At the r²SCAN level, the (131) surface of In3HgZr2 (space group Cmmm, orthorhombic) shows an adsorption energy of F by r2SCAN of -2.097 eV.

According to r2SCAN+rVV10, the (311) surface of In5Se8 (space group F-43m, cubic) has a surface energy of 0.30 J/m².

According to r2SCAN, against HSE06's band edges, an yttrium dopant on a hafnium site (Y_{Hf}) in tetragonal strontium hafnate has a defect's acceptor level, above the valence-band top of 0.94 eV and a defect's deepest level, from the nearer band edge of 0.94 eV.

At the r²SCAN level, Zn2Ir2B (space group Cmcm, orthorhombic) shows an energy of the cheapest swap of two unlike atoms of 1.43 eV.

According to r2SCAN+rVV10, In2Cd3Se6 (space group P3m1, trigonal) has a computed band gap of 0.00 eV.

At the r²SCAN level, the (01-12) surface of Ta2FeBa3O9 (space group P-3m1, trigonal) shows a surface energy of 0.99 J/m².

According to QSGW with the vertex, pseudowollastonite-type strontium metasilicate has a band gap by QSGW with the vertex of 9.23 eV and a least direct gap by QSGW with the vertex of 9.29 eV.

According to the study of adsorption in HSE06+D4 (starting from r2SCAN's structures), the (111) surface of Sr2Fe2O5 (space group Fmmm) has an adsorption energy of OH by HSE06+D4 of -0.82 eV.

According to r²SCAN, rhombohedral BiBa2SbO6 has an elongation of the equilibrium shape of 1, a flatness of the equilibrium shape of 1.001, a share of the equilibrium shape on its main form of face of 45 %, a mean surface energy of the equilibrium shape of 0.71 J/m², a formation energy of a 5 nm particle of -2.145 eV per atom and a sphericity of the equilibrium shape of 0.92.

At the r²SCAN level, Hf3Cu2Ga3 (space group Cmcm) shows a volume of 16.5 Å³ per atom.

At the r²SCAN level, Cu3PS4 (space group Pmn21) shows a bulk modulus of 88 GPa.

At the r²SCAN level, Co4CeB (space group P6/mmm, hexagonal) shows a formation energy of -0.19 eV per atom.

According to r²SCAN, the (100) surface of AlFeSc (space group Amm2, orthorhombic) (remark: on the Sc side of (100), next to Sc) has a barrier to splitting adsorbed CH4 in r2SCAN of 1.19 eV, a barrier to splitting gaseous CH4 in r2SCAN of 1.039 eV and a transition-state energy for splitting CH4 in r2SCAN of 1.04 eV.

At the r²SCAN level, the (20-21) surface of CaCu5 (space group P6/mmm) shows a work function of 3.61 eV.

At the r2SCAN+rVV10 level, GaSb (gallium antimonide) (no spin) shows a volume of 28.4 Å³ per atom.

According to r²SCAN, Gd2CaTe4 (space group P2/m, monoclinic) has a volume of 35.5 Å³ per atom.

At the r2SCAN+rVV10 level, the (1-10) surface of Ba3Te4O11 (space group P-1, triclinic) shows a surface energy of 0.50 J/m².

According to r²SCAN, the (111) surface of L12 Ni3Mn (space group Pm-3m, cubic) (remark: on (111), O next to Mn, H to Ni) has an energy of H2O's fragments side by side in r2SCAN of -0.67 eV.

At the r2SCAN+U level, orthorhombic lanthanum vanadite shows a volume of 12.1 Å³ per atom. In experiments on LaVO3 (Pnma), the volume is 12.11 Å³/atom (diffraction).

At the r²SCAN level, Y3Co13B2 (space group P6/mmm) shows a magnetic moment of 0.97 μB per atom.

According to r2SCAN, against HSE06's band edges, the hydrogen interstitial (H_{i}) in Cu2SiTe2Se (space group Cmc21, orthorhombic) has a defect's donor level, below the conduction-band bottom of 0.82 eV, a defect's deepest level, from the nearer band edge of 0.19 eV, a defect's acceptor level, above the valence-band top of 0.19 eV and a formation energy of interstitial H⁺ at the valence-band top of 1.29 eV.

According to r²SCAN, the (10-12) surface of Co2La2Te (space group P63/mmc, hexagonal) has a surface energy of 0.90 J/m².

At the r2SCAN+rVV10 level, SnPtTe (space group Pca21, orthorhombic) shows a magnetic moment of 0.00 μB per atom.

At the HSE06 level, Ba7GeTa32O88 (space group P312, trigonal) shows a computed band gap of 4.23 eV.

According to r²SCAN, KGe3As3 (space group Pbam) has a magnetic moment of 0.00 μB per atom.

At the the study of adsorption in BEEF-vdW (on RPBE's structures) level, the (110) surface of NiIr2 (space group Immm) shows a spread of the adsorption energy of O over BEEF-vdW's ensemble of 0.15 eV, a spread of the adsorption energy of CO over BEEF-vdW's ensemble of 0.14 eV and a spread of the adsorption energy of O less that of CO over BEEF-vdW's ensemble of 0.22 eV.

According to optB86b-vdW, Mo3Ta2 (space group I4/mmm, tetragonal) has a magnetic moment of 0.00 μB per atom.

At the r²SCAN level, Nb2Si (space group I4/mcm, tetragonal) shows an elongation of the equilibrium shape of 1, a flatness of the equilibrium shape of 1.12, a mean surface energy of the equilibrium shape of 2.545 J/m², a formation energy of a 5 nm particle of -0.311 eV per atom and a sphericity of the equilibrium shape of 0.97.

At the G0W0 with spin-orbit coupling level, Au2SrO4 (space group I41/a, tetragonal) shows a computed band gap of 3.21 eV.

At the r2SCAN, against HSE06's band edges level, the chlorine interstitial (Cl_{i}) in orthorhombic TiY2O5 shows a defect's donor level, below the conduction-band bottom of 3.98 eV, a defect's acceptor level, above the valence-band top of 1.20 eV and a defect's deepest level, from the nearer band edge of 1.20 eV.

At the B3LYP level, Zn16O15Te (space group Cm) shows a volume of 13.0 Å³ per atom.

At the HSEsol level, SrMg11Zn12Se24 (space group Pm) shows a magnetic moment of 0.00 μB per atom.